{"formula": "TaNbO5", "sg": "Pm", "xc": "HSE06@PBE", "calculated minimum direct band gap [eV]": 4.276}
{"formula": "CuS", "sg": "P42/mmc, tetragonal", "xc": "PBEsol+D3(BJ)", "density of states N(E) averaged over approximately EF ± 0.2 eV [states/eV per atom]": 0.378, "average band velocity magnitude at EF [10⁵ m/s]": 6.440}
{"formula": "InGaAlP3", "sg": "Cm", "case": "-1% uniaxial strain along [010]", "xc": "PBE+D3(BJ)", "hole effective mass (harmonic mean over directions) [m_0]": 0.251}
{"formula": "NaSbSeTe", "sg": "P3m1", "xc": "PBE", "remark": "doubtful: it relaxed to a cell whose proportions differ from the given one's by over 8%", "electron effective mass [m_0]": 0.24}
{"formula": "GaTiSb", "sg": "Fdd2, orthorhombic", "case": "(010) in-plane biaxial strain of +1.6%", "xc": "MACE-MPA-0 (machine-learned potential)", "volume per atom [Å³/atom]": 19}
{"formula": "ZnK4P2", "sg": "R-3m, rhombohedral", "case": "(0001) in-plane biaxial strain of +1.5%", "experimental value": "unstrained ZnK4P2 (R-3m): volume = 34.53 Å³/atom (diffraction)", "xc": "PET-OMat-S (machine-learned potential)", "volume per atom [Å³/atom]": 36}
{"formula": "Sb2STe2", "case": "two-dimensional (2D) nanosheet, strained +0.75% along both in-plane axes", "xc": "HSE06", "remark": "doubtful", "electron affinity [eV]": 4.0}
{"formula": "NiPd3Si4", "sg": "R3, rhombohedral", "xc": "PBEsol", "calculated energy band gap [eV]": 0.0}